Simulation summary

barium zinc germanate in P63 by r2SCAN+rVV10 -> net moment 0.00 μB/atom
Co7Ni8Ga in Cmmm by DFT (r2SCAN) -> net moment 1.11 μB/atom
MgIn3AsSe4 in R3m by r2SCAN+rVV10 -> net moment 0.00 μB/atom
La2Rh3Al9 in Cmcm by DFT (r2SCAN) -> net moment 0.00 μB/atom
caesium metagermanate in Cmcm by r2SCAN0 -> net moment 0.00 μB/atom
DyNiSi in Pnma by DFT (r2SCAN) (remark: 4f moments left out) -> net moment 0.00 μB/atom; vs observed: saturation moment per atom 3.033 μB (polycrystal, in a saturating field, 2 K, SQUID magnetization to 50 kOe)
GdFe3Al2 in P6/mmm by DFT (r2SCAN) -> net moment 0.24 μB/atom
K2TlSbTe3 in P213 by DFT-PBEsol -> net moment 0.00 μB/atom
HfTiCuAl5 in Pmm2 by DFT (r2SCAN) -> net moment 0.00 μB/atom
Li3Sr2NbP4 in P-3m1 by DFT (r2SCAN) -> net moment 0.00 μB/atom
ScVC2 in Pnma by DFT (r2SCAN) -> net moment 0.00 μB/atom
(NH4)2PbBiTe2F3 in R3m by optB86b-vdW -> net moment 0.00 μB/atom
ZrNbC in P4/nmm by DFT-PBEsol -> net moment 0.00 μB/atom
Zn4Si10O23F2 in C2 by HSEsol -> net moment 0.00 μB/atom
Y2Pt6Ge in C2/m by DFT (r2SCAN) -> net moment 0.00 μB/atom
GaSe in P-3m1 by vdW-DF-cx -> net moment 0.00 μB/atom
BaAl4 in I4/mmm by DFT (r2SCAN) -> net moment 0.00 μB/atom
LaMgPd2 in Fm-3m by DFT (r2SCAN) -> net moment 0.00 μB/atom
CdZn(CN2)2 in I212121 by hybrid DFT (HSE06) -> net moment 0.00 μB/atom
LaGe3Sb3Se9S3 in R3c by DFT (r2SCAN) -> net moment 0.00 μB/atom
ScBeB in P63/mmc by DFT (r2SCAN) -> net moment 0.00 μB/atom
TiW18O38 in C2/m by DFT (r2SCAN) -> net moment 0.00 μB/atom
Cu9Cd3SnSb3Se12S in R3 by hybrid DFT (HSE06) -> net moment 0.00 μB/atom
Sb4Se3 in R-3m by rev-vdW-DF2 -> net moment 0.00 μB/atom
Cs2Ni2O3 in C2/m by DFT (r2SCAN) (remark: the magnetic order is undecided) -> net moment 0.00 μB/atom
Ba3NiO4 in I4/mmm by r2SCAN+rVV10 -> net moment 0.00 μB/atom
Ir4Si3 in R-3m by DFT (r2SCAN) -> net moment 0.00 μB/atom
HoScMg in Pnma by DFT-PBEsol (remark: 4f moments left out) -> net moment 0.00 μB/atom
HfTiN2 in P63/mmc by DFT-PBEsol -> net moment 0.00 μB/atom
β-HfMo2O8 in C2/c by hybrid DFT (HSE06) -> net moment 0.00 μB/atom
Cu2ZnGe5P8 in P-4 by r2SCAN+rVV10 -> net moment 0.00 μB/atom
CaNbO2F in Pbcm by DFT (r2SCAN) -> net moment 0.00 μB/atom